Simulation summary

As measured, MgTiO3 (geikielite, R-3) has a band gap of 3.7 eV. DD-r²SCANH gives lithium niobate-type MgTiO<sub>3</sub> a calculated E<sub>g</sub>^dir of 6.041 eV. In experiments on unstrained ZnSnO3 (R-3), the optical gap is 3.7 eV (at an unstated temperature, by optical absorption). vdW-DF-cx gives ZnSnO<sub>3</sub> in R-3, #148 (with the lattice vectors of ZnTiO<sub>3</sub>) a calculated E<sub>g</sub>^dir of 2.139 eV. In experiments on unstrained SiC (cubic, F-43m), the smallest direct gap is 6.0 eV (300 K). vdW-DF3-opt1 gives SiC in P4<sub>2</sub>/mnm, #136 ([100] axis strained by -3%, remaining dimensions unchanged) a calculated E<sub>g</sub>^dir of 2.479 eV. HSE06 hybrid DFT predicts that ordered Ga<sub>0.5</sub>Al<sub>0.5</sub>N in P4/mmm, #123 (+2% (100) biaxial strain) has a calculated E<sub>g</sub>^dir of 3.252 eV. HSE06 hybrid DFT gives CsCdTlCl<sub>6</sub> in P312, #149 (-1.5% (0001) biaxial strain) a calculated E<sub>g</sub>^dir of 3.500 eV. r2SCAN meta-GGA predicts that Rb2AlH5 in P4/mmm (on the lattice of Cs2AlH5) has a calculated E<sub>g</sub>^dir of 2.894 eV. r²SCAN-L gives GeTe2 in P41212 a calculated E<sub>g</sub>^dir of 1.012 eV. HSE06 hybrid DFT predicts that AlAsS<sub>4</sub> in I-4, #82 has a calculated E<sub>g</sub>^dir of 3.031 eV. rev-vdW-DF2 gives MgCdSi<sub>2</sub>As<sub>4</sub> in I-4, #82 a calculated E<sub>g</sub>^dir of 1.094 eV. r²SCAN+D3(BJ) predicts that Sr2ZnSbBi in Pmmn (remark: doubtful: the gap is so narrow that the bands may be crossed or inverted) has a calculated E<sub>g</sub>^dir of 0.072 eV. When InP (P63mc) is measured, the band gap is 1.42 eV (nanostructure, 300 K, photoluminescence). DSH predicts that wurtzite InP (-2.4% (11-20) biaxial strain) has a calculated E<sub>g</sub>^dir of 1.571 eV. r2SCAN meta-GGA gives Pb4Se3Te in Cmmm a calculated E<sub>g</sub>^dir of 0.539 eV. WC predicts that NaRhS<sub>2</sub> in P-3m1, #164 (uniaxial strain ε = -1% along [11-20]) has a calculated E<sub>g</sub>^dir of 0.977 eV. In experiments on AlP (cubic, F-43m), the smallest direct gap is 3.6 eV (4.2 K, at Γ point). sX-LDA predicts that AlP in P4<sub>2</sub>/mnm, #136 has a calculated E<sub>g</sub>^dir of 2.125 eV. DFT-LDA predicts that LiAgGa<sub>2</sub>S<sub>4</sub> in I-42m, #121 (+2.4% (001) biaxial strain) has a calculated E<sub>g</sub>^dir of 1.326 eV. HSE06 hybrid DFT gives Pb<sub>4</sub>SSe<sub>2</sub>Te in P2/m, #10 (under biaxial strain of +1.6% in the (001) plane, other dimensions fixed) a calculated E<sub>g</sub>^dir of 0.751 eV.